Simulation summary

ZrTiSi2, (010) film, about 14 Å thick (on the ordered crystal's own axes)
functional: PBE
lattice constant a: 3.728 Å
lattice constant b: 5.183 Å
mean distance to the nearest neighbour: 2.523 Å
height between the outermost atoms: 11.98 Å

Bi3SbSe2Te4 (Cm)
functional: PBE+D3(BJ)
lattice constant a: 7.421 Å
lattice constant b: 4.283 Å
lattice constant c: 19.80 Å

Al3NAs2 (I-4m2), oxygen replacing arsenic, sublattice concentration 1/10
functional: PBE
lattice constant a: 3.601 Å
lattice constant c: 16.20 Å
mean distance from the doped site to its 4 nearest neighbours: 2.212 Å
change in volume per atom: -3.632 %

β-trisilicon tetranitride, carbon replacing nitrogen (site 2 of 2), doped with 6.25% carbon
functional: PBE
lattice constant a: 7.681 Å
lattice constant c: 2.945 Å
mean distance from the doped site to its 3 nearest neighbours: 1.812 Å
change in volume per atom: 1.300 %

tungsten trisulphide (P4/ncc)
functional: PBE
lattice constant a: 5.849 Å
lattice constant c: 12.98 Å

ZrWC (P3m1)
functional: PBE
lattice constant a: 3.145 Å
lattice constant c: 5.081 Å

Ge3Si3N8 (R-3m)
functional: PBE
lattice constant a: 5.695 Å
lattice constant c: 13.95 Å

ordered Ta0.5Nb0.5W (P2/m), zirconium replacing tantalum, doped with 12.5% zirconium
functional: PBEsol
lattice constant a: 2.790 Å
lattice constant b: 4.539 Å
lattice constant c: 5.304 Å
mean distance from the doped site to its 8 nearest neighbours: 2.808 Å
change in volume per atom: 0.532 %

Ga6P5As (R3), silicon replacing gallium (site 3 of 4), sublattice concentration 1/12
functional: PBE
lattice constant a: 6.785 Å
lattice constant c: 19.14 Å
mean distance from the doped site to its 4 nearest neighbours: 2.299 Å
change in volume per atom: -0.384 %

RhCuF8 (Imm2)
functional: LDA
lattice constant a: 6.232 Å
lattice constant b: 6.980 Å
lattice constant c: 5.265 Å
density: 4.617 g/cm³
mean distance to the nearest neighbour: 1.800 Å
shortest distance between two atoms: 1.711 Å

ZrPtS4 (P2/m)
functional: r2SCAN+D3(BJ)
lattice constant a: 5.773 Å
lattice constant b: 3.614 Å
lattice constant c: 5.920 Å
density: 5.577 g/cm³
mean distance to the nearest neighbour: 2.446 Å
mean distance from Pt to its 6 nearest neighbours: 2.423 Å

1T-hafnium disulphide (P-3m1)
functional: PBE+D3(BJ)
lattice constant a: 3.598 Å
lattice constant c: 5.757 Å
experimental value: a = 3.63, c = 5.86 Å (hexagonal)

NbSiC2 (P3m1), nitrogen replacing carbon (site 2 of 6), sublattice concentration 1/18
functional: PBEsol
lattice constant a: 3.191 Å
lattice constant c: 16.44 Å
mean distance from the doped site to its 4 nearest neighbours: 2.011 Å
change in volume per atom: -0.529 %

K6ZnS4 (P63mc), arsenic replacing sulfur (7-fold site), doped with 6.25% arsenic
functional: PBEsol
lattice constant a: 9.691 Å
lattice constant c: 7.613 Å
mean distance from the doped site to its nearest neighbour: 2.470 Å
change in volume per atom: 1.156 %

SnGe4STe4 (Cm), Se substituting for Te (site 2 of 4), 1 in 12
functional: rev-vdW-DF2
lattice constant a: 7.229 Å
lattice constant b: 4.174 Å
lattice constant c: 17.93 Å
mean distance from the doped site to its 6 nearest neighbours: 2.936 Å
change in volume per atom: -0.979 %

NbMoCN (P3m1), O substituting for N (next to 6 Mo), 1 in 8
functional: PBE
lattice constant a: 2.952 Å
lattice constant c: 11.52 Å
mean distance from the doped site to its 6 nearest neighbours: 2.294 Å
change in volume per atom: 0.524 %

TiO2 (Pnma)
functional: PBE
lattice constant a: 5.979 Å
lattice constant b: 3.772 Å
lattice constant c: 9.049 Å

NaIO2F2 (Cmcm), cadmium replacing sodium, sublattice concentration 1/4
functional: r²SCAN
lattice constant a: 7.209 Å
lattice constant b: 7.158 Å
lattice constant c: 7.201 Å
mean distance from the doped site to its 6 nearest neighbours: 2.252 Å
change in volume per atom: 1.128 %

In3Ga4P7 (P1), tin replacing indium (site 2 of 3), sublattice concentration 1/6
functional: PBEsol
lattice constant a: 3.987 Å
lattice constant b: 6.928 Å
lattice constant c: 11.95 Å
mean distance from the doped site to its 4 nearest neighbours: 2.553 Å
change in volume per atom: 0.937 %

ZrSeF2 (P4/mmm), Sb substituting for Zr, 1 in 8
functional: PBE
lattice constant a: 4.238 Å
lattice constant c: 5.206 Å
mean distance from the doped site to its 4 nearest neighbours: 2.266 Å
change in volume per atom: 2.741 %

bismuth oxyselenide (I4/mmm)
functional: PBE
lattice constant a: 3.922 Å
lattice constant c: 12.39 Å
density: 9.219 g/cm³
mean distance to the nearest neighbour: 2.535 Å
shortest distance between two atoms: 2.339 Å
experimental value: a = 3.88, c = 12.16 Å (tetragonal layered)

rock salt magnesium sulphide (Fm-3m)
functional: PBEsol
lattice constant a: 5.178 Å
density: 2.697 g/cm³
mean distance to the nearest neighbour: 2.589 Å
mean distance from S to its 6 nearest neighbours: 2.589 Å
experimental value: a = 5.2 Å (cubic, 298 K), density = 2.68 g/cm³ (pycnometry)

ordered AlTe0.25Se0.25S0.5 (P3m1), tin replacing aluminum (site 3 of 4), sublattice concentration 1/16
functional: PBE+D3(BJ)
lattice constant a: 3.723 Å
lattice constant c: 16.13 Å
mean distance from the doped site to its 4 nearest neighbours: 2.759 Å
change in volume per atom: -0.338 %

InGa2N3 (Cmc21)
functional: PBE
lattice constant a: 10.02 Å
lattice constant b: 5.782 Å
lattice constant c: 5.400 Å
density: 6.288 g/cm³
mean distance to the nearest neighbour: 2.006 Å
shortest distance between two atoms: 1.971 Å